First-principles data

SrIn2O4 [Pnma] by r2SCANh -> computed minimum direct band gap 3.50 eV, computed band gap including spin-orbit coupling 3.44 eV, density ρ 6.87 g cm⁻³, formation energy with respect to competing phases -64 meV/atom [experiment: optical gap = 3.8 eV (from a Tauc plot, at an unstated temperature, by diffuse reflectance, on a powder), band gap = 3.6 eV (tunnel structure)]